We ran r2SCAN on ScNi4H4 in I4/m and found that its net spin moment is 0.00 μB per atom.

We ran a learned potential, on slabs that it relaxed and DFT didn't on Sc3GaO6 in R-3 and found that its average surface energy of the equilibrium crystal shape from slabs relaxed with a machine-learned potential rather than DFT is 1.64 J/m², its percentage area of the dominant form in the equilibrium habit, from slabs optimised with a machine-learned interatomic potential and not DFT is 40 %, its flatness of the equilibrium crystal shape from slabs relaxed with a machine-learning potential rather than DFT is 1.09, its elongation of the Wulff construction from slabs optimized with a machine learning interatomic potential but not with DFT is 1 and its Wulff shape sphericity (MLIP-relaxed slabs, no DFT relaxation) is 0.931.

When ZrAl2Ge in P4/mmm is calculated with r2SCAN, the net spin moment is 0.00 μB per atom.

When Hf2Al in I4/mcm is calculated with r2SCAN, the particle elongation (Gibbs–Wulff construction) is 1, the flatness of the equilibrium crystal shape is 1.026, the mean specific surface energy of the Wulff polyhedron is 1.97 J/m², the formation energy of a 5 nm nanoparticle is -0.002 eV per atom and the sphericity Ψ of the equilibrium particle shape is 0.97.

When CeFe6Ga6 in Immm is calculated with r2SCAN, the net spin moment is 1.05 μB per atom.

When Zr7Re(P2O7)8 in P-1 is calculated with PBE0 (remark: the magnetic order is undecided), the net spin moment is 0.04 μB per atom.

We ran r2SCAN on CsMg2P3O10 in Pbcn and found that its bulk modulus is 55 GPa.

When Cu16AsP15N32 in I-4 is calculated with r2SCANh, the calculated energy band gap is 3.00 eV.

When the (10-1) surface plane of MnFe3Ga2 in C2/c is calculated with RPBE, the ΔE_O (RPBE) is -0.289 eV.

We ran r2SCAN+rVV10 on InSn2Ge4Te8 in P-1 and found that its calculated energy gap of a single layer in vacuum is 0.00 eV.

When Nb2SeF14 in P21/c is calculated with r2SCAN+rVV10, the volume is 15.4 Å³/atom. Experimentally, it has a volume of 16.63 Å³/atom (diffraction).

We ran r2SCAN on Sn8IrW7O32 in P1 and found that its formation energy per atom is -1.89 eV per atom.

We ran HSE06 on Ca5AlTi3TaSi5O25 in P-1 and found that its density is 3.94 g/cm³ and its E_compound − E_competing phases is 3 meV per atom.

When PbTiO4 in I41md is calculated with HSE06, the calculated energy band gap is 2.69 eV.

When a neutral O vacancy in La2IrO6 in P21/c is calculated with r2SCAN, the change in net magnetic moment per vacancy is 2.01 μ_B.

We ran r2SCAN on NbFe6Ge6 in P6/mmm and found that its formation energy per atom is -0.11 eV per atom.

When α-NaFeO2-type SrHfN2 in R-3m is calculated with r2SCAN, the shear modulus is 123 GPa and the Young's modulus (Y) is 297 GPa.

We ran r2SCAN+rVV10 on La3Pd2Cu3 in Cmcm and found that its net spin moment is 0.00 μB per atom.

We ran r2SCAN+rVV10 on MoSb2O4(TeO3)2 in C2/c and found that its bulk modulus is 36 GPa.

We ran HSE06 on Ag8Hg3FeGe4O16 in Imm2 and found that its calculated energy band gap is 0.00 eV.

When GaV3O9 in C2/c (element: O) is calculated with an NMR calculation (GIPAW in PBEsol, calibrated on measured shifts), the mean δ_iso(¹⁷O) is 605 ppm.

When HfSi2O6 in C2/c is calculated with G0W0 from r2SCAN, the calculated smallest vertical QP gap minus fundamental QP gap (G₀W₀ without e–h interaction) is 0.04 eV.

We ran r2SCAN on the (013) surface plane of NdMg2Ga4 in Immm and found that its E_vac − EF is 3.78 eV.

We ran RPBE on the (001) surface plane of Fe5Pt in Cmmm and found that its ΔE_H (RPBE) is -0.54 eV, its RPBE-calculated adsorption energy E_ads for CH3 is 0.58 eV and its RPBE ΔΔE_ads (H − CH3) is -1.12 eV.